Calculated properties

| Compound | Space group | Case | Theory | Remark | Result | measured |
|---|---|---|---|---|---|---|
| IrPt | R-3m | - | HSE | - | electronic DOS in a window of about ±0.2 eV centered on the Fermi energy 0.883 states/eV per atom; mean magnitude of the group velocity on the Fermi surface 6.904 10⁵ m/s | - |
| brannerite-type ZnV2O6 | C2/m | - | r²SCAN | - | hole eff. mass (directional harmonic avg.) 1.258 mₑ | - |
| Ga6NP4As | P3m1 | - | TPSS | doubtful: it includes the strain energy of another functional's geometry | E_f -0.27 eV atom⁻¹ | - |
| GeMg4O5 | I4/mmm | at 5 GPa | GGA-PBEsol | - | cell volume per atom 9.9 A^3/atom | - |
| Mg5Zn | Amm2 | +1% biaxial strain parallel to (100) | GGA-PBEsol | - | electronic DOS in a window of about ±0.2 eV centered on the Fermi energy 0.352 states/eV per atom; ΔE vs. the undeformed cell 1.170 meV per atom; mean biaxial stress (tension positive) 0.898 GPa | - |
| Cu2Ge2SSe3 | Cmmm | - | HSE | - | electronic DOS in a window of about ±0.2 eV centered on the Fermi energy 0.385 states/eV per atom | - |
| 21R-silicon carbide | - | - | GFN1-xTB (tight binding) | - | hole eff. mass (directional harmonic avg.) 0.885 mₑ | SiC (6H, P63mc): hole mass = 1 m_e (p-type, Hall measurements) |
| Hf4Ni4BiSb3 | P21/m | - | rVV10 | - | cell volume per atom 21.8 A^3/atom | - |
| Ge4Ta2TiZr3 | Amm2 | - | PET-MAD-S 1.6 (machine-learned potential) | - | E_f -0.74 eV atom⁻¹ | - |
| barium titanium selenide | P63/mmc | -1% uniaxial deformation along [0001] | GGA-PBEsol | - | ΔE vs. the undeformed cell 0.737 meV per atom; uniaxial stress σ (positive in tension) -0.916 GPa | - |
| diniobium nitride | I41/amd | - | GGA-PBEsol | - | R at 589 nm 57.26 %; optical constant n at 589 nm 4.041; imaginary refractive index (589 nm) 3.522; optical constant n at 193 nm 1.584; imaginary refractive index (193 nm) 2.608 | - |
| RuV7 | I4/mmm | - | HSE | - | cell volume per atom 12.9 A^3/atom | - |
| Co3Cr2 | I4/mmm | - | SevenNet-l3i5 (machine-learned potential) | without LO-TO splitting | highest-frequency Γ mode without LO–TO splitting 297 cm^-1 | - |
| SrPb2SnTe3S | Pm | - | r²SCAN | - | E_f -0.84 eV atom⁻¹ | - |
| tin telluride | I4/mmm | - | r²SCAN+rVV10 | - | cell volume per atom 32.8 A^3/atom | SnTe (Fm-3m): volume = 31.11 Å³/atom (diffraction) |
| InGa3Al3As7 | R3m | on the lattice of InGa3Al3P7 | LDA | - | computed E_g^dir 0.883 eV | - |